First-principles data

CdGeCO in P3m1; r²SCAN; atomic volume: 15.3 Å3/atom
orthorhombic SnTeO4 in #65; PBE; direction-averaged hole mass m_h (harmonic mean): 0.625 m_0; Hill shear modulus: 64.81 GPa; Young's modulus (Voigt–Reuss–Hill average): 170.7 GPa; Hill-averaged Poisson ratio: 0.317; longitudinal acoustic velocity (polycrystalline average): 6.225 km/s
orthorhombic PbZnO2 in #51; rev-vdW-DF2; atomic volume: 18.2 Å3/atom
zabuyelite (lithium carbonate) in #15, +2.4% biaxial strain in (001), no Poisson relaxation; PBEsol; lowest Γ-point phonon frequency excluding acoustic modes (imaginary reported as negative): 104.9 cm^-1; ε_∞ (isotropic average): 2.422; long-wavelength refractive index n_∞ averaged over polarisation directions: 1.556; vs lab value: unstrained Li2CO3 (monoclinic, C2/c): refractive index = 1.43 (at 589 nm, lower of two listed values)
tetragonal RbAgCuBr4 in #131, -1% equibiaxial strain in (100); PBEsol; unit-cell parameter c: 9.354 Å; ρ: 4.041 g/cc; mean nearest-neighbor separation: 2.591 Å; d_min(Br–first shell): 2.417 Å; longest Br–neighbour distance in the first coordination sphere: 2.616 Å; strain along the (100) plane normal: 0.732 %
trigonal RhRu2Ni in #156; r²SCAN (remark: doubtful: it includes the strain energy of another functional's geometry); formation energy per atom: 0.07 eV per atom
tetragonal Li2PbSb2O7 in #139; PBE (remark: without LO-TO splitting); highest optical phonon frequency at Γ: 689 cm^-1
PdPtSe2S2, atomically thin sheet, uniaxial strain ε_xx = +1.5%, x ∥ shortest lattice vector; PBEsol; ionization potential (IP): 5.35 eV
monoclinic Ge4STe3 in #6, +1.5% equibiaxial strain in (010); rev-vdW-DF2; atomic volume: 26.9 Å3/atom
YAlN2 in P3m1; r²SCAN (remark: doubtful: it includes the strain energy of another functional's geometry); formation energy per atom: -1.41 eV per atom
ZrPtSe2Te2, sheet, -1.5% biaxial strain in its plane; revTPSS (remark: doubtful); E_vac − E_CBM: 4.50 eV
RbLiPb2Cl6 in P4/mmm; LDA; cell length a: 5.486 Å; unit-cell parameter c: 11.00 Å; ρ: 3.608 g/cc; mean nearest-neighbor separation: 2.967 Å
cubic AgCu2Al in #216; r²SCAN; average DOS within approximately ±0.2 eV of the Fermi level: 0.254 states/eV per atom; average Fermi velocity: 12.93 10⁵ m/s
orthorhombic AlB5N6 in #38, at a pressure of 1 GPa; rev-vdW-DF2; atomic volume: 9.3 Å3/atom
tetragonal LuBa2Cu3O6 in #123, ε_[001] = +2.4%, uniaxial; PW91; atomic volume: 15.3 Å3/atom; vs lab value: unstrained LuBa2Cu3O6 (P4/mmm): volume = 14.55 Å³/atom (diffraction)
Pb3ZrTi2O9 in Pm; r²SCAN; d_min(Zr–first shell): 1.966 Å; longest Zr–neighbour distance in the first coordination sphere: 2.413 Å